ordered In$_{0.25}$Ga$_{0.75}$As$_{0.25}$Sb$_{0.75}$ (space group Cm, #8), at 6 GPa by PET-MAD-S 1.6 (machine-learned potential) -> lowest optical phonon frequency at Γ (imaginary shown as negative) 41.50 cm^-1
Pt2Mo-type Ni$_{2}$V (space group Immm, #71), -2.4% biaxial strain in the (001) plane by PET-OMAD-S (machine-learned potential) -> mean atomic volume 10.6 Å³/atom [experiment: unstrained Ni2V (Immm): volume 11.57 Å³/atom (diffraction)]